When CrGaB2O6 (R-3) (spins parallel) is calculated with PBEsol+SOC, the largest spin moment on one atom is 2.802 μB and the largest orbital moment on one atom, in size is 0.031 μB.

We ran DFT (LDA) on La4ScGa3O12 (P-1) and found that its calculated band gap is 4.16 eV.

When Hf5N4 (I4/m) (-3.6% biaxial strain in the (110) plane, other dimensions held) is calculated with DFT-r2SCAN, the energy relative to the unstrained cell is 68.24 meV/atom and the mean in-plane stress, positive in tension is -25.74 GPa.

When NaMnO2 (sodium manganese dioxide) (P2/c) (+1.5% [001] uniaxial strain) is calculated with DFT-PBEsol, the largest spin moment on one atom is 3.437 μB, the energy relative to the unstrained cell is 0.640 meV/atom and the uniaxial stress, positive in tension is 1.499 GPa. In experiments on unstrained NaMnO2 (C2/m), the ordered moment is 2.92 μB (for Mn, neutron powder diffraction).

When ordered TaZr0.5Ti0.5Si2 (Pm) is calculated with DFT-r2SCAN, the volume is 15.6 Å³ per atom.

When InAlWO6 (P-31c) ((11-20) biaxial strain, ε = +1.2%) is calculated with DFT-r2SCAN, the energy relative to the unstrained cell is 2.769 meV/atom and the mean in-plane stress, positive in tension is 3.623 GPa.

When a 2D sheet of ordered In0.75Ga0.25Te (-0.75% uniaxial strain along the shortest lattice vector) is calculated with DFT-r2SCAN (remark: doubtful), the ionization energy is 5.65 eV.

When TlSb2 (P6/mmm) is calculated with TPSS, the density of states within about 0.2 eV of the Fermi level is 0.496 states/eV per atom.

When ordered PbZnSe0.5Te1.5 (P-4m2) (at 1.5 GPa) is calculated with DFT-PBEsol, the volume is 32.3 Å³ per atom.

We ran r²SCAN+D3(BJ) on SbAlCl6 (C2/m) and found that its calculated band gap is 3.85 eV.

We ran DFT-PBEsol on Co4CuIn3 (P4/mmm) and found that its formation energy is 0.17 eV per atom.

When SnBiS (C2/m) is calculated with DFT-HSE06, the calculated band gap is 0.00 eV.

When ScAuTe2 (R-3m) (in the unit cell of ScInTe2) is calculated with MACE-MPA-0 (machine-learned potential), the elastic constant C11 is 31.15 GPa, the elastic constant C12 is 30.06 GPa, the elastic constant C13 is 12.06 GPa, the elastic constant C33 is 52.25 GPa and the elastic constant C44 is -155.5 GPa.

We ran DFT-r2SCAN on Ta4Pd (Fmmm) and found that its density of states within about 0.2 eV of the Fermi level is 0.987 states/eV per atom.

When Ba2Pd6GaAs (R-3m) (-1.5% [0001] uniaxial strain) is calculated with DFT-PBEsol, the volume is 21.2 Å³ per atom.

When FeRhNi4 (Amm2) is calculated with PET-OMat-S (machine-learned potential), the lowest optical phonon at the zone centre (negative if imaginary) is 144.6 cm⁻¹.